Computed values

We ran r2SCAN+rVV10 with independent particles and r2SCAN+rVV10's gap on 1T-stannic sulfide (on the r2SCAN+rVV10 structure) and found that its ε∞ is 7.57. Measurements on SnS2 (P-3m1) find an electronic permittivity of 5.7 (along c, infrared reflectivity).

We ran r2SCAN+rVV10 with independent particles and HSE06's gap on orthorhombic CuGeO3 (space group Pmma) (on the r2SCAN+rVV10 structure) and found that its ε∞ is 3.58. Measurements on CuGeO3 (Pmma) find an electronic permittivity of 3.5 (along x, axis labelled x in source).

We ran HSEsol on Nd2Ti2O7 (space group P21) and found that its ε∞ is 4.74.

When galena (lead sulphide) is calculated with r2SCAN+D3, the ε∞ is 14.4. Experiment gives PbS (Fm-3m) an electronic permittivity of 17.2 (NaCl type, 300 K).

We ran PBE0 on barium magnesium tetrafluoride (space group Cmc2_1) and found that its ε∞ is 2.15.

When rock-salt CaO (space group Fm-3m) (on the r2SCAN structure) is calculated with r2SCAN with independent particles and HSE06's gap, the ε∞ is 3.30. In experiments on it, the electronic permittivity is 3.28 (NaCl type).

When LiBa4Ta3O12 (space group P6_3mc) is calculated with RPBE, the ε∞ is 4.55.

We ran RPBE on CsCl-type caesium iodide (space group Pm-3m) and found that its ε∞ is 2.88. As measured, it has an electronic permittivity of 3.04 (infrared optical spectra).

We ran revPBE on bixbyite In2O3 (space group Ia-3) and found that its ε∞ is 5.04. In experiments on it, the electronic permittivity is 4.5.

When BiSbTeSe2 (space group R3m) is calculated with LDA, the ε∞ is 37.0. In the lab, BiSbTeSe2 (alloy, R-3m) shows an electronic permittivity of 35 (in the basal plane, infrared reflectance and interference fringes).

When aeschynite-type calcium metatantalate is calculated with PBEsol, the ε∞ is 5.00.

We ran BLYP on Sr(NO3)2 (space group Pa-3) and found that its ε∞ is 2.44. As measured, it has an electronic permittivity of 2.46.